Within DFT-r2SCAN, orthorhombic Hf6IrGa2 [Cmcm, No. 63] is found to have a B0 of 126 GPa.

triclinic Zr3TeO8 [P-1, No. 2] was studied in DFT-r2SCAN, where its B0 equals 134 GPa.

Within r2SCAN+rVV10, BaLu2Se4 [Pnma] is found to have a B0 of 60 GPa.

Within DFT-r2SCAN, trigonal La4IrCu2Si3HBr [P3m1, No. 156] is found to have a B0 of 73 GPa.

tetragonal lanthanum carbide [I4/mmm, No. 139] was studied in r2SCAN+rVV10, where its B0 equals 100 GPa. Measurements on it find a bulk modulus of 76.3 GPa (tetragonal CaC2-type, 300 K, synchrotron powder XRD in diamond anvil cell).

Within DFT-r2SCAN, monoclinic K2InCr2HfSe8 [C2/m, No. 12] is found to have a B0 of 39 GPa.

Within DFT-r2SCAN, monoclinic Ca4Pd4GeSb [C2/m, No. 12] is found to have a B0 of 74 GPa.

Within DFT-r2SCAN, Co3Ni4ZnGa4 [P3m1] is found to have a B0 of 175 GPa.